Calculated properties

We ran r2SCAN+rVV10 on Mn2P2S3Se3 (R3, #146) (+3% biaxial strain in the (0001) plane) and found that its net magnetic moment μ is 0.0 μB per atom.

When Mn2MoO6 (P42/mnm) is calculated with PBE+U, the net magnetic moment μ is 0.9 μB per atom.

We ran MS2 on Fe3Sn (Fm-3m) and found that its net magnetic moment μ is 1.7 μB per atom. When Fe3Sn (P63/mmc) is measured, the net moment is 1.7 μB/atom (at 2 K, by SQUID magnetometry, on a single crystal).

When CoCu (P-6m2, #187) (+1.6% biaxial strain in the (10-10) plane) is calculated with DFT (PBE), the net magnetic moment μ is 0.8 μB per atom.

When antiperovskite Mn3GaC (spins ferromagnetic) is calculated with AM05, the net magnetic moment μ is 0.8 μB per atom. In experiments on Mn3GaC (cubic perovskite, Pm-3m), the saturation moment per atom is 0.852 μB (ferromagnetic cubic phase).

We ran DFT (PBE) on bcc iridium and found that its net magnetic moment μ is 0.6 μB per atom.

When FeCoNi (Imm2, #44) is calculated with revTPSS, the net magnetic moment μ is 1.6 μB per atom. In experiments on Fe0.3333Co0.3333Ni0.3333 (alloy, Fm-3m), the saturation moment per atom is 1.7 μB (5 K, SQUID magnetometry).

We ran PBE+U on GdCoGaAl3 (Pmma) and found that its net magnetic moment μ is 1.2 μB per atom.